First-principles data

Crystal & Space group & Theory & Result & experiment \\
\hline
InAl3BAs5 & Cm & r2SCAN & volume 21.8 Å³/atom & - \\
titanium(IV) sulfide & P63/mmc & LDA & volume 17.6 Å³/atom & TiS2 (C2/m): volume = 39.12 Å³/atom (diffraction) \\
K3Rb3H4Br2 & C2 & PBEsol & volume 29.4 Å³/atom & - \\
La3Co7Pd2 & R-3m & PBEsol & bulk modulus 125 GPa & - \\